DFT results

Q: What does DFT-LDA give for Br3F [Cmc21] (at 6 GPa)?
A: The lowest Γ-point phonon frequency excluding acoustic modes (imaginary reported as negative) is 41.48 cm^-1.

Task: estimate the MACE-MPA-0 (machine-learned potential) result for Zr3Hf2NbN6 [P3m1].
Answer: G_H 121.6 GPa, Young's modulus (Voigt–Reuss–Hill average) 316.6 GPa, elastic stiffness constant C11 420.5 GPa, elastic stiffness constant C12 176.5 GPa, elastic stiffness constant C13 203.7 GPa and elastic stiffness constant C33 392.6 GPa

Task: estimate the HSE06+BSE result for tetragonal Ba₂I₂MgSe₂ [I4/mmm] (lattice parameters set to Ba₂MgS₂I₂ values).
Answer: refractive index at 589 nm including excitonic effects 2.471

Task: estimate the HSE result for PtPd [I41/amd].
Answer: calculated E_g 0.00 eV

Q: What does WC give for monoclinic ordered Cs₂PtSTe₀.₅Se₀.₅ [Cm]?
A: The calculated minimum direct band gap is 1.210 eV.

Task: estimate the r²SCAN+D3(BJ) result for monoclinic HfSi₆TaTi [P2].
Answer: formation energy from the elements -0.54 eV per atom

Q: What does EV93 give for RbNaIn2Br4 [P2/m] (remark: doubtful)?
A: The orientationally averaged effective hole mass (harmonic average) is 1.525 mₑ.

Task: estimate the HSE result for AlBAs2 [R3m] (-2% uniaxial strain along [1-100]).
Answer: calculated E_g 0.86 eV

Task: estimate the GW (G0W0 from r²SCAN) result for hexagonal FScSe [P6₃/mmc] (lattice parameters set to YSeF values).
Answer: calculated E_g 2.48 eV

Task: estimate the r²SCAN result for rhombohedral B₂Ba₂CaO₆ [R-3m].
Answer: ρ 4.720 g/cm³, mean nearest-neighbor separation 1.726 Å, a-axis length 5.495 Å, lattice parameter c 17.45 Å and mean bond length between the Ca site and its 6 nearest neighbours 2.308 Å

Q: What does r²SCAN give for orthorhombic B₂Co₂La [Fddd]?
A: The ρ is 7.207 g/cm³, the mean nearest-neighbor separation is 2.175 Å, the a-axis length is 5.768 Å, the b is 8.853 Å, the lattice parameter c is 10.05 Å and the mean bond length between the La site and its 18 nearest neighbours is 3.058 Å.

Q: What does r²SCAN+rVV10 give for monoclinic BiCoS₄ [C2/m]?
A: The formation energy from the elements is -0.27 eV per atom.

Q: What does GGA-PBEsol give for Al8P5Sb3 [Pm] (+1.5% biaxial strain in the (010) plane)?
A: The lowest Γ-point phonon frequency excluding acoustic modes (imaginary reported as negative) is 38.42 cm^-1.

Task: estimate the PBE0 result for stannite CdCu₂GeS₄.
Answer: calculated minimum direct band gap 2.290 eV
Experiment gives CdCu2GeS4 (orthorhombic, Pmn21) a band gap of 2.05 eV.

Task: estimate the r²SCAN result for rhombohedral KNa₂Sb [R3m].
Answer: average electron effective mass 0.14 mₑ

Task: estimate the GGA-PBEsol result for orthorhombic Ga₂PbSnSr₃ [Imm2].
Answer: N(E) within ~0.2 eV of E_F 0.315 states/eV per atom, G_H 25.57 GPa, Young's modulus (Voigt–Reuss–Hill average) 62.59 GPa, Poisson's ratio (Hill) 0.224, polycrystalline P-wave velocity 3.559 km s⁻¹ and polycrystalline shear wave velocity 2.123 km s⁻¹

Task: estimate the DSH result for trigonal InMo₂O₈Sc [P-3m1].
Answer: calculated E_g 4.92 eV

Q: What does GGA-PBEsol give for rhombohedral AgCl₃Mg [R-3] ((0001) biaxial strain, ε_∥ = +4.5%, ε_⊥ = 0) (remark: doubtful: two programs disagree under PBEsol)?
A: The birefringence n_∥ − n_⊥ relative to the optic axis is -0.122.

Task: estimate the HSE result for trigonal ordered Ga₀.₂₅Al₀.₇₅P₀.₇₅As₀.₂₅ [P3m1].
Answer: calculated minimum direct band gap 2.400 eV

Q: What does GGA-PBEsol give for trigonal C₃HfSi₂ [P3m1] (remark: doubtful)?
A: The average high-frequency dielectric constant is 12.19 and the polarization-averaged long-wavelength refractive index is 3.491.

Task: estimate the PET-OMAD-S (machine-learned potential) result for tetragonal BeCd₄S₅ [I-4m2].
Answer: elastic stiffness constant C44 28.37 GPa, Poisson's ratio (Hill) 0.350, polycrystalline P-wave velocity 4.511 km s⁻¹, polycrystalline shear wave velocity 2.165 km s⁻¹ and Θ_D (elastic) 257.5 K

Task: estimate the GGA-PBEsol result for tetragonal Cu₂HfY₃ [P4/mmm].
Answer: formation energy from the elements -0.08 eV per atom

Task: estimate the r²SCAN result for Ga5P2As2Sb [R3m] (at 3 GPa) (remark: without LO-TO splitting).
Answer: ω_max(Γ) 387 cm^-1

Q: What does r²SCAN give for tetragonal ordered Ga₀.₂In₀.₈N [I-4m2] (remark: without LO-TO splitting)?
A: The ω_max(Γ) is 620 cm^-1.

Task: estimate the rVV10 result for tetragonal Cd₂GeSc [P4/mmm].
Answer: calculated E_g 0.00 eV

Q: What does GGA-PBEsol give for trigonal Al₃AsSb₂ [P3m1]?
A: The polycrystalline shear wave velocity is 2.770 km s⁻¹ and the Θ_D (elastic) is 305.5 K.

Q: What does optB88-vdW give for rhombohedral ordered Cd₀.₂Zn₀.₈Se₀.₄Te₀.₆ [R3m]?
A: The formation energy from the elements is -0.54 eV per atom.

Q: What does r²SCAN give for KAlSiO4 [I-4] (+3.6% biaxial strain in the (110) plane)?
A: The volume per atom is 16.1 Å3/atom.
When unstrained KAlSiO4 (P63) is measured, the volume is 14.32 Å³/atom (diffraction).

Task: estimate the HSE result for Sr3BrCl5 [Amm2].
Answer: calculated E_g 6.24 eV

Task: estimate the PET-OMAD-S (machine-learned potential) result for TaNbCo4Al6 [I4/mmm] (+0.5% biaxial strain in the (100) plane).
Answer: strain energy 0.600 meV/atom and average in-plane normal stress (+ tensile, − compressive) 1.463 GPa

Task: estimate the SevenNet-l3i5 (machine-learned potential) result for SrTiIrGa [F-43m] (remark: without LO-TO splitting).
Answer: ω_max(Γ) 230 cm^-1

Q: What does r²SCAN give for trigonal ordered AlP₀.₅As₀.₃₇₅Sb₀.₁₂₅ [P3m1] (remark: without LO-TO splitting)?
A: The ω_max(Γ) is 466 cm^-1.